ScHfPt<sub>6</sub> (space group Fm-3m) / r²SCAN / modulus of rigidity (G) 106 GPa / E-modulus 277 GPa
CaSeO<sub>3</sub> (space group R3c) / r²SCAN / modulus of rigidity (G) 34 GPa / E-modulus 89 GPa
Zr<sub>5</sub>Co<sub>2</sub>Pd<sub>13</sub> (space group P4/m) / r²SCAN / modulus of rigidity (G) 87 GPa / E-modulus 225 GPa
Ti<sub>5</sub>Mn<sub>8</sub> (space group Cm) / r²SCAN / modulus of rigidity (G) 71 GPa / E-modulus 160 GPa
Fe3Ga4Ge3 (space group Im-3m) / r²SCAN / modulus of rigidity (G) 30 GPa / E-modulus 81 GPa
NiRuO3(OH) (space group Pm) / r²SCAN+U / modulus of rigidity (G) 90 GPa / E-modulus 225 GPa
ScAuSn4 (space group R3m) / GGA-PBEsol / modulus of rigidity (G) 25 GPa / E-modulus 65 GPa
WFe<sub>4</sub>B<sub>2</sub>P (space group I4/mcm) / r²SCAN / modulus of rigidity (G) 110 GPa / E-modulus 279 GPa
Hg9(AsO4)4 (space group R3c) / r²SCAN+rVV10 / modulus of rigidity (G) 21 GPa / E-modulus 57 GPa
NiAl<sub>5</sub>O<sub>6</sub>(OH)<sub>6</sub> (space group Pmn2<sub>1</sub>) / r²SCAN+U / modulus of rigidity (G) 98 GPa / E-modulus 239 GPa
LiFe3Co3AsP3 (space group P-6m2) / r²SCAN / modulus of rigidity (G) 89 GPa / E-modulus 224 GPa
Sc<sub>2</sub>ReOs<sub>4</sub>IrB<sub>2</sub> (space group P4/mbm) / r²SCAN / modulus of rigidity (G) 149 GPa / E-modulus 384 GPa
NbCo2 (space group I4/mmm) / r²SCAN+D3 / modulus of rigidity (G) 86 GPa / E-modulus 226 GPa [experiment: NbCo2 (Fd-3m): Young's modulus 290 GPa (nanoindentation)]
CoRu<sub>5</sub> (space group P-6m2) / r²SCAN / modulus of rigidity (G) 177 GPa / E-modulus 445 GPa
Cr<sub>2</sub>Ge<sub>3</sub>O<sub>10</sub> (space group Cm) / r²SCAN+U+rVV10 / modulus of rigidity (G) 132 GPa / E-modulus 339 GPa
FeCoAl<sub>2</sub> (space group Imma) / r²SCAN / modulus of rigidity (G) 71 GPa / E-modulus 184 GPa